We ran MVS on the (1 0 0) facet of AuNiBaP [P4/nmm] (3.9 Å thick film) and found that its calculated smallest direct gap is 0.378 eV.

We ran PBEsol on the (1 0 0) facet of SnCdK2S4 [C2] (14.2 Å thick film) and found that its calculated smallest direct gap is 1.858 eV.

We ran r²SCAN on the (100) surface of KAuSe [Cmcm] (9.7 Å film) and found that its calculated smallest direct gap is 2.183 eV.

When an atomically thin sheet of Zr2Hf3S8Te2 [Cm] (2-layer slab) is calculated with HSE12, the calculated smallest direct gap is 0.915 eV.

We ran LDA on a (100) film of BeCN2 (about 9 Å thick (on the ordered crystal's own axes), with Ge for the outermost C) and found that its calculated smallest direct gap is 0.880 eV.

We ran HISS on the (11-20) facet of ScLuLa2O6 [P-6m2] (3.8 Å thick film) and found that its calculated smallest direct gap is 5.047 eV.

When the (1 0 0) facet of ZnLiFrPo2 [I-4m2] (9.1 Å thick film) is calculated with HSE06, the calculated smallest direct gap is 1.548 eV.

When the (10-11) facet of hexagonal diamond elemental silicon [P63/mmc] (7.3 Å thick hydrogen-passivated film) is calculated with HSE06, the calculated smallest direct gap is 2.047 eV and the surface energy relative to the bulk and H2 molecules is 0.270 J/m². Measurements on bulk Si (diamond, Fd-3m) find a smallest direct gap of 3.4 eV (approximate).

When a sheet of NiO2 [P63mc] (3 layers) is calculated with HSEsol, the calculated smallest direct gap is 2.861 eV.

When the (1 1 0) facet of CaSiN2 (calcium silicon nitride) [I-42d] (3.7 Å thick film) is calculated with LDA, the calculated smallest direct gap is 2.389 eV. When bulk CaSiN2 (orthorhombic, Pbca) is measured, the optical gap is 4.16 eV (powder, diffuse reflection spectrum).

We ran HSE06 on HgP2 [P63/mmc] and found that its calculated smallest direct gap is 0.330 eV.

We ran PBEsol on the (0 1 0) facet of TaYN2O [Pmc21] (18.4 Å thick film) and found that its calculated smallest direct gap is 2.412 eV. When bulk TaYN2O (alloy, Pnma) is measured, the band gap is 2.1 eV (diffuse reflectance).

We ran HSE06 on the (0 1 0) facet of Rb2HOBr [P21/m] (6.6 Å thick film) and found that its calculated smallest direct gap is 4.185 eV.

We ran HSE06 on the (0 0 1) facet of Tl2BeGeTe4 [I-42m] (13.1 Å thick film) and found that its calculated smallest direct gap is 0.835 eV.

When the (100) surface of Sr2AlGeAs [P21/m] (14.6 Å film) is calculated with optB88-vdW (remark: doubtful: the gap is so narrow that the bands may be crossed or inverted), the calculated smallest direct gap is 0.269 eV.

We ran HSEsol on the (1 0 0) facet of Sr2As [I4/mmm] (4.8 Å thick film) (remark: doubtful: the gap is so narrow that the bands may be crossed or inverted) and found that its calculated smallest direct gap is 0.621 eV.